Calculated properties

## AlY3N (Pm-3m), (111)-plane biaxial strain: -0.8%
r2SCAN results
ρλ figure of merit for c-axis transport: 22.19 10⁻¹⁶ Ω m²
energy relative to the unstrained structure: 1.822 meV atom⁻¹
average in-plane stress (tensile positive): -1.719 GPa

## CsCl-type LiPd (Pm-3m)
LDA results
V/N: 12 Å^3/atom
observed: volume = 13.31 Å³/atom (diffraction)